Simulation summary

crystal & symmetry & case & lab value & theory & result \\
\hline
delafossite PdCoO$_2$ & - & ε_[0001] = +1.5%, uniaxial & - & LAK & density of states within about 0.2 eV of the Fermi level 0.132 states/eV per atom \\
KLiZrF$_6$ & #149 & - & - & DFT (PBEsol) & shear modulus (Hill average) 12.19 GPa; Young's modulus (Hill average) 31.55 GPa; elastic constant C11 49.56 GPa; elastic constant C12 22.27 GPa; elastic constant C13 15.64 GPa \\
ZrTiAs & #139 & - & - & DFT (PBEsol) & volume 17.2 Å³ per atom \\
Sc$_2$CuAl & #123 & - & - & PET-OMat-S (machine-learned potential) & shear modulus (Hill average) 39.52 GPa; Young's modulus (Hill average) 102.0 GPa; elastic constant C11 113.4 GPa; elastic constant C12 52.24 GPa; elastic constant C13 74.80 GPa; elastic constant C33 100.2 GPa \\
AgHI$_2$ & #140 & - & - & SevenNet-0 (machine-learned potential) & energy of formation 0.00 eV per atom \\
YNiZn$_4$ & #187 & - & - & PBEsol+DMFT & largest lasting moment of a d shell in the paramagnet 0.063 μB; largest instantaneous moment of a d shell 0.935 μB; mass enhancement of the quasiparticles 1.101 \\
ZrTaNiSi3 & Amm2 & - & - & DFT (PBEsol) & calculated band gap 0.00 eV \\
NiAsTe & #31 & - & - & r2SCAN+rVV10 & density of states within about 0.2 eV of the Fermi level 0.504 states/eV per atom \\
Co$_2$NiAl$_3$ & #123 & - & - & HSE06 hybrid DFT & calculated band gap 0.00 eV \\
NaZnSb & P63mc & - & NaZnSb (P4/nmm): volume 24.61 Å³/atom (diffraction) & DFT (PBEsol) & volume 22.2 Å³ per atom \\
AlB4N5 & Imm2 & +2% biaxial strain in the (001) plane & - & HSE06 hybrid DFT & calculated band gap 4.51 eV \\
B3 BeS & - & -1% (111) biaxial strain & - & QSGW & calculated smallest direct gap 7.753 eV \\